Computed values

Measurements on AgCl (Fm-3m) find a band gap of 3.2 eV (298 K).
Q: What does GW (G0W0@PBE) give for rocksalt silver(I) chloride (#225) (initially P21/m)?
A: The calculated E$_{g}$ is 2.2 eV.

Q: What does SevenNet-0 (machine-learned potential) give for Nb4C3Si (P63/mmc)?
A: The atomic volume is 13 Å3/atom.

Task: estimate the r2SCAN+rVV10 result for Pb$_{2}$Cr$_{2}$Te$_{5}$ (#164).
Answer: magnetization M 0.7 Bohr magnetons per atom

Q: What does optB86b-vdW give for TiTa3C4 (Pmmm) (remark: doubtful: the k-mesh, or the interpolation on it, may be too coarse)?
A: The DOS(E$_{F}$) is 0.366 states/eV per atom.

Task: estimate the PBE result for TiTaCAl (#160) (+1.5% [11$\bar{2}$0] uniaxial strain).
Answer: atomic volume 14 Å3/atom

Task: estimate the PBEsol result for a nanosheet of gallium(II) sulfide (in the GaSe lattice).
Answer: VBM depth below vacuum 6.1 eV

Q: What does PBEsol give for Sr$_{3}$FeIrO$_{6}$ (#167)?
A: The atomic volume is 13 Å3/atom.

In the lab, unstrained NiCr2O4 (Fddd) shows an ordered moment of 1.83 μB (for Ni, 2 K, neutron powder diffraction).
Q: What does r²SCAN give for spinel nickel chromite (#227) (biaxially strained by +1.5% in the (001) plane)?
A: The D(E) averaged from about 0.4 eV below to about 0.4 eV above E$_{F}$ is 0.355 states/eV per atom, the spin polarization ratio near the Fermi energy is 100 %, the max. atomic spin moment m$_{s}$ is 2.839 μB, the strain-induced change in total energy is -8.228 meV per atom and the mean biaxial stress (tension positive) is 0.377 GPa.